Sc2InAl3Mg3O12 in Cm, no. 8 by LDA -> theoretical electronic band gap 3.63 eV
(010)-oriented Al3PAsSb surface in Imm2, no. 44, thickness t = 8.2 Å by HSE -> theoretical electronic band gap 1.41 eV
(11-20)-oriented AlBN2 surface in P3m1, no. 156, thickness t = 8.6 Å by HSE -> theoretical electronic band gap 3.85 eV
β-silicon nitride by HSE06@PBE -> theoretical electronic band gap 5.71 eV; vs measured: Si3N4 (amorphous): band gap = 5.0 eV (approximate value)
InGa5Te6 in Cm, no. 8, ultrathin sheet, 2-layer slab by HSE -> theoretical electronic band gap 1.82 eV
cadmium sulfide, thin film exposing the (11-20) face, thickness ≈ 8 Å, Se substituted for the outermost S by HSE03 -> theoretical electronic band gap 2.51 eV
ordered Sc0.5In0.5N, thin film exposing the (110) face, thickness ≈ 9 Å, indexed as {100} in the underlying cubic cell, Al substituted for the outermost Sc by GGA-PBEsol -> theoretical electronic band gap 0.18 eV
IrPtGeSi in Pmc21, (010) surface, 6.1 Å film by GGA-PBEsol -> theoretical electronic band gap 0.00 eV
(11-20)-oriented wurtzite cadmium oxide surface, thickness t = 3.6 Å by HSEsol -> theoretical electronic band gap 2.38 eV; vs measured: bulk CdO (Fm-3m): band gap = 0.8 eV
ordered Sc0.6Al0.4N in C2/m, no. 12 by GGA-PBEsol -> theoretical electronic band gap 0.37 eV
Hf3ZrS4Se4 in P3m1, no. 156, ultrathin sheet, 2-layer slab by LDA -> theoretical electronic band gap 0.47 eV
Mg2SnBr6 in C2/m, sheet, 2 layers by PBE+D3(BJ) -> theoretical electronic band gap 2.79 eV
InAl3PAs3 in Pm, no. 6 by GGA-PBEsol -> theoretical electronic band gap 1.12 eV
Pb2HfTiO6 in I4/m, no. 87 by WC -> theoretical electronic band gap 2.19 eV
LaY in P-6m2, no. 187 by GGA-PBEsol -> theoretical electronic band gap 0.00 eV; vs measured: LaY (phase not stated): band gap = 0 eV (a metal, no gap)
PtPdSe4 in P21/c by HSE06@PBE -> theoretical electronic band gap 0.86 eV
(11-20)-oriented Mg2CdZnS4 surface in P3m1, no. 156, thickness t = 4.0 Å by GGA-PBE -> theoretical electronic band gap 3.03 eV
SrF2, (110) film, about 8 Å thick by HSE06@PBE -> theoretical electronic band gap 7.57 eV
BeZnO2 in P3m1, (11-20) surface, 7.4 Å film by HSE06@PBE -> theoretical electronic band gap 4.24 eV
(100)-oriented LiGaSSe surface in Pmn2_1, no. 31, thickness t = 5.8 Å by HSE06@PBE -> theoretical electronic band gap 2.89 eV
(10-10)-oriented MgCd2Se3 surface in P6_3mc, no. 186, thickness t = 3.8 Å by HSE06@PBE -> theoretical electronic band gap 2.84 eV
ordered Zr0.5Ti0.5Cl4 in P2, no. 3 by PBE+D3(BJ) -> theoretical electronic band gap 2.45 eV
Au3AgIn in P3m1, (11-20) surface, 4.6 Å film by r²SCAN -> theoretical electronic band gap 0.00 eV
TlSe-type thallium indium diselenide by HSE06@PBE -> theoretical electronic band gap 0.89 eV; vs measured: band gap = 1.21 eV (single crystal, indirect)
(10-10)-oriented 2H-zinc sulfide surface, thickness t = 16.7 Å by PBE0@PBE -> theoretical electronic band gap 4.03 eV; vs measured: bulk ZnS (2H, P63mc): band gap = 3.91 eV (2 K, gap at Gamma)
(11-20)-oriented CdBeSeTe surface in P3m1, no. 156, thickness t = 12.5 Å by PBE0@PBE -> theoretical electronic band gap 2.99 eV
In4Sb3As in P-43m by HSE -> theoretical electronic band gap 0.00 eV
Ta, (001) film, about 13 Å thick, with Ag for the outermost Ta by GGA-PBEsol -> theoretical electronic band gap 0.00 eV
ordered Sn0.25Si0.125Ge0.625 in P-42m, no. 111 by r²SCAN -> theoretical electronic band gap 0.00 eV
(11-20)-oriented GaInAsSb surface in P3m1, no. 156, thickness t = 8.6 Å by r²SCAN -> theoretical electronic band gap 1.34 eV
CrTaO4 in Cmmm, (100) surface, 9.7 Å film by AM05 -> theoretical electronic band gap 0.00 eV; vs measured: bulk CrTaO4 (alloy, P42/mnm): band gap = 2.82 eV (UV-vis diffuse reflectance)
(111)-oriented Be3Mn surface in Pm-3m, no. 221, thickness t = 5.6 Å by LDA -> theoretical electronic band gap 0.00 eV